Computed values

We ran r²SCAN on Rb2UHfO6 (space group No. 225) and found that its energy above the convex hull is 30 meV per atom, its cohesion energy is 6.14 eV/atom, its calculated density is 7.61 g/cc and its SOC-corrected formation energy is -3.124 eV/atom.

When GaSeI (space group No. 29) is calculated with r2SCAN+rVV10, the average Ga Bader charge is 1.05 e, the average Se Bader charge is -0.70 e and the average I Bader charge is -0.36 e.

We ran r²SCAN on BaIr8P4 (space group No. 87) (remark: metallic, and in good metals electrons carry most of the heat) and found that its bulk/shear modulus ratio is 2.58, its speed of sound (longitudinal) is 4.92 km s⁻¹, its speed of sound (transverse waves) is 2.49 km s⁻¹, its average elastic wave velocity vm is 2.79 km s⁻¹, its Debye temperature (ΘD) is 327 K and its minimum lattice thermal conductivity κ_min is 0.85 W m⁻¹ K⁻¹.

When Mg2ZnIn3 (space group No. 8) is calculated with r²SCAN, the formation enthalpy is -0.04 eV/atom.

When YRh2Pt3 (space group No. 65) is calculated with r²SCAN, the product of resistivity and electron mean free path along the least favourable axis is 13.6 ×10⁻¹⁶ Ω m².

When Cs3TeSe (space group No. 174) is calculated with r2SCAN+rVV10, the formation enthalpy is -1.24 eV/atom.

We ran r²SCAN on CrRh2Ir (space group No. 123) and found that its Cr 3d PDOS at EF (states/eV/Cr atom) is 0.89, its Rh 4d PDOS at EF (states/eV/Rh atom) is 0.77 and its Ir 5d PDOS at EF (states/eV/Ir atom) is 0.81.

When RbAgMgSe2 (space group Cmme) is calculated with r2SCAN+rVV10, the shear modulus μ is 9.6 GPa, the modulus of elasticity in tension is 25.4 GPa, the ν is 0.32, the calculated density is 4.47 g/cc, the hydrostatic bulk modulus is 23.4 GPa and the elastic anisotropy (universal index) is 0.60.

We ran HSE on Mn2FeReO6 (space group No. 14) and found that its max. abs. magnetic moment per Mn atom (within atomic spheres) is 4.16 μ_B, its max. abs. magnetic moment per Fe atom (within atomic spheres) is 3.46 μ_B and its max. abs. magnetic moment per Re atom (within atomic spheres) is 0.48 μ_B. Measurements on Mn2FeReO6 (P21/c) find an ordered moment of 3.84 μB (for Mn, 1.5 K, neutron powder diffraction) and an ordered moment of 4.86 μB (for Fe, 1.5 K, neutron powder diffraction).

We ran r²SCAN on Cs2Rb3KF6 (space group C2/m) and found that its formation enthalpy is -2.86 eV/atom.

When Ba3AgZn2 (space group No. 123) is calculated with r²SCAN, the bulk modulus B0 is 23 GPa.

When BaAuIn6 (space group No. 123) is calculated with r²SCAN, the barium 5p occupation number per atom is 6.0, the occupied Ba 5p band center relative to the Fermi level is -14.25 eV, the gold 5d occupation number per atom is 9.6, the occupied Au 5d band center relative to the Fermi level is -5.10 eV, the indium 5s occupation number per atom is 1.1 and the occupied In 5s band center relative to the Fermi level is -5.76 eV.

When Cs2PoO3 (space group No. 147) is calculated with r2SCAN+rVV10, the mean Bader basin volume V_Bader of Cs is 35.0 Å³, the mean Bader basin volume V_Bader of Po is 27.5 Å³ and the mean Bader basin volume V_Bader of O is 19.2 Å³.

We ran r2SCAN+rVV10 on K2NpS4 (space group I4/mmm) and found that its mean Bader basin volume V_Bader of K is 22.6 Å³, its mean Bader basin volume V_Bader of Np is 16.9 Å³ and its mean Bader basin volume V_Bader of S is 34.6 Å³.

We ran r2SCAN+rVV10 on Sr3AgGa (space group No. 63) and found that its shear modulus μ is 14.3 GPa, its modulus of elasticity in tension is 36.0 GPa, its ν is 0.26, its calculated density is 4.35 g/cc, its hydrostatic bulk modulus is 24.7 GPa and its elastic anisotropy (universal index) is 0.18.

We ran r²SCAN on Fr2TiTe3O12 (space group No. 166) and found that its electron mass m* in the basal (ab) plane is 0.56 m₀ and its electron m* (∥ c) is 0.46 m₀.

When HF (space group Cmcm) is calculated with r2SCAN+rVV10, the shear modulus μ is 9.7 GPa, the modulus of elasticity in tension is 24.7 GPa, the ν is 0.28, the calculated density is 2.00 g/cc, the hydrostatic bulk modulus is 16.5 GPa and the elastic anisotropy (universal index) is 2.2. When it is measured, the density is 1.663 g/cm³ (orthorhombic, 148 K).

We ran r²SCAN on BaAg2Si2 (space group No. 139) and found that its cell volume per atom is 21.8 A^3/atom.

When Ba4Pd3 (space group No. 220) is calculated with r²SCAN, the barium 5p occupation number per atom is 6.0, the occupied Ba 5p band center relative to the Fermi level is -14.09 eV, the palladium 4d occupation number per atom is 9.7 and the occupied Pd 4d band center relative to the Fermi level is -2.66 eV.

When the 119Sn Mössbauer resonance in RuSn (space group No. 221) is calculated with r²SCAN, the Sn Mössbauer isomer shift with respect to CaSnO3 or SnO2 is 1.47 mm/s and the electric quadrupole splitting at the tin nucleus is 0.00 mm/s.

When ZrPdPtAu (space group No. 119) is calculated with r²SCAN, the product of resistivity and electron mean free path along the least favourable axis is 17.7 ×10⁻¹⁶ Ω m².

We ran r²SCAN on Sr2RhPdGa4 (space group No. 38) and found that its average Sr Bader charge is 1.36 e, its average Rh Bader charge is -1.18 e, its average Pd Bader charge is -1.10 e and its average Ga Bader charge is -0.11 e.

When C13H15BrNO5Re (space group No. 2) is calculated with r2SCAN+rVV10, the calculated lowest direct energy gap with spin–orbit effects is 3.00 eV.

We ran r2SCAN+rVV10 on Zn3AsICl2 (space group No. 6) and found that its I quadrupolar coupling magnitude is 370 MHz and its highest I NQR frequency is 111 MHz.